Computed values

Task: estimate the hybrid DFT (HSE06) result for ThNBr (P4/nmm) (-1.5% biaxial strain in the (001) plane) (remark: doubtful: it relaxed to a cell whose proportions differ from the given one's by over 8%).
Answer: atomic volume 24.2 Å³/atom

Task: estimate the DFT-PBEsol result for AlBP2 (R3m) (at 6 GPa).
Answer: atomic volume 15.0 Å³/atom

Task: estimate the DFT (r2SCAN) result for NbCu (P63/mmc).
Answer: atomic volume 16.3 Å³/atom

Q: What does MACE-MPA-0 (machine-learned potential) give for InTe (Fm-3m) (-1.2% biaxial strain in the (111) plane)?
A: The atomic volume is 30.9 Å³/atom.
Experimentally, unstrained InTe (Fm-3m) has a volume of 29.22 Å³/atom (diffraction).